We ran PBE+D4 on cubic BN (biaxial ε∥ = +2%, (001) plane) (remark: without LO-TO splitting) and found that its maximum zone-center phonon frequency (no LO-TO splitting) is 1019 1/cm. Measurements on unstrained BN (F-43m) find a highest zone-centre phonon of 1054 cm⁻¹.

When SiGa (space group P6_3mc, No. 186) is calculated with SCAN, the calculated band gap is 0.0 eV.

We ran PBEsol on MgZn2O3 (space group Imm2, No. 44) (-2.4% strain applied along the [001] axis) and found that its distance from oxygen to the furthest atom in its first coordination sphere is 1.979 Å and its mean transverse normal strain is 1.037 %.

When MnPd2Ge (space group Fm-3m, No. 225) (same cell size and shape as MnCo2Ge) is calculated with PBEsol (remark: without LO-TO splitting), the maximum zone-center phonon frequency (no LO-TO splitting) is 323 1/cm.

We ran r2SCAN on Cs2NaLaCl6 (space group P4/mmm) (at 2 GPa) and found that its volumetric change is -7.730 %.

We ran LDA on Be2BiI (space group P3m1, No. 156) and found that its average volume per atom is 25 Å³/atom.

We ran PBEsol on Li3BaGaTe4 (space group P-43m, No. 215) and found that its calculated band gap is 1.3 eV.

We ran PBE+D3(BJ) on ordered W0.75Mo0.25Se2 (space group Pmm2, No. 25) (+1.5% (010) biaxial strain, out-of-plane dimension fixed) (remark: doubtful) and found that its average electron effective mass is 0.73 m_e.

We ran RPBE on TaSbO5 (space group Pm, No. 6) (P = 12 GPa) and found that its average volume per atom is 13 Å³/atom.

We ran PBE on Fe2OF3 (space group Cmcm, No. 63) (biaxial ε∥ = +1%, (001) plane) (remark: not the ground state) and found that its net magnetic moment μ is 1.5 Bohr magnetons per atom.

When GaBP2 (space group P3m1) is calculated with revPBE, the K0 is 99 GPa.

When Sn4SOSeTe (space group Pm) is calculated with HSE06@PBE, the calculated band gap is 0.5 eV.

We ran LDA on a sheet of SnSeTe and found that its N(E) within ~0.2 eV of EF is 0.603 states/eV per atom.

We ran HSE06@PBE on In2GaAlO6 (space group P-6m2, No. 187) (biaxial ε∥ = -1.5%, (11-20) plane) and found that its calculated band gap is 3.3 eV.

We ran LDA on Ba2CaWO6 (space group Fm-3m, No. 225) (biaxial ε∥ = +1.6%, (001) plane) and found that its calculated band gap is 2.7 eV. Experimentally, unstrained Ba2CaWO6 (I4/m) has a band gap of 3.6 eV (powder, diffuse reflectance).

When Co3NiB2 (space group Fmm2) (-0.75% uniaxial strain along [010]) is calculated with PBE, the N(E) within ~0.2 eV of EF is 1.215 states/eV per atom, the spin polarization ratio near the Fermi energy is -53.55 %, the maximum local spin moment is 0.891 Bohr magnetons, the E_strain is 0.509 meV per atom and the uniaxial stress (tension positive) is -2.051 GPa.

When ordered Mg0.75Zn0.25O (space group P4/mmm, No. 123) is calculated with revPBE (remark: doubtful: it includes the strain energy of another functional's geometry), the E − E(R-3m) is -1.34 meV per atom.

We ran MEAM (force field) on wurtzite AlN (space group P63mc) (-0.8% biaxial strain in the (10-10) plane) and found that its average volume per atom is 10 Å³/atom. Experiment gives unstrained AlN (P63mc) a volume of 10.43 Å³/atom (diffraction).

When PdNi3Si2 (space group P-3m1, No. 164) (P = 6 GPa) is calculated with optB86b-vdW, the N(E) within ~0.2 eV of EF is 0.531 states/eV per atom.

When Zn3PAs (space group Cmme, No. 67) (P = 4 GPa) is calculated with r2SCAN, the lattice parameter a is 7.872 Å, the lattice constant b is 8.104 Å, the cell parameter along the c axis is 5.678 Å, the density is 5.538 g/cm3, the mean distance to the closest neighbouring atom is 2.424 Å and the d_min(P–first shell) is 2.401 Å.

We ran PBEsol on InGa5N6 (space group Cm, No. 8) (+1% strain applied along the [100] axis) and found that its average volume per atom is 12 Å³/atom.

When WMo2 (space group P-3m1, No. 164) (-2.4% strain applied along the [0001] axis) is calculated with PBEsol (remark: without LO-TO splitting), the maximum zone-center phonon frequency (no LO-TO splitting) is 239 1/cm.

When LiHS (space group Ama2, No. 40) is calculated with PBE+D3, the average volume per atom is 15 Å³/atom. Experiment gives LiHS (Ama2) a volume of 15.90 Å³/atom (diffraction).

We ran GFN1-xTB (tight binding) on InGaN2 (space group Cm) (+1.6% uniaxial strain along [100], other dimensions held) and found that its E_strain is 1.781 meV per atom and its uniaxial stress (tension positive) is 2.315 GPa.

We ran GFN1-xTB (tight binding) on Si7C4Ge3 (space group R3m) (at 1.5 GPa) and found that its average volume per atom is 16 Å³/atom.

When Nb4CN3 (space group Cmmm, No. 65) is calculated with MACE-MPA-0 (machine-learned potential) (remark: without LO-TO splitting), the maximum zone-center phonon frequency (no LO-TO splitting) is 565 1/cm.

When HfSiO4 (space group P2, No. 3) is calculated with HSE06@PBE, the calculated smallest valence-to-conduction band gap at the same k-point is 6.484 eV.

When ordered In0.75Ga0.25N (space group Pm-3m, No. 221) is calculated with PET-OMAD-S (machine-learned potential), the average volume per atom is 12 Å³/atom.

When LiAlO2 (space group P6_3/mmc, No. 194) is calculated with PBE, the density is 2.734 g/cm3, the mean distance to the closest neighbouring atom is 1.806 Å, the lattice parameter a is 2.899 Å, the cell parameter along the c axis is 11.00 Å and the average nearest-neighbor distance at the 2-coordinate Li site is 1.760 Å. Experimentally, LiAlO2 (γ, P41212) has a density of 2.615 g/cm³.

We ran r2SCAN on W2MoGeSi5 (space group Cm, No. 8) (+3% (100) biaxial strain, out-of-plane dimension fixed) and found that its calculated band gap is 0.0 eV.

We ran PBE+SOC on chalcopyrite AgAlTe2 (biaxial ε∥ = +1.6%, (001) plane) and found that its average electron effective mass is 0.09 m_e.

When ordered NaCl0.5I0.5 (space group R-3m, No. 166) is calculated with RPBE, the ΔHf is -1.5 eV atom⁻¹.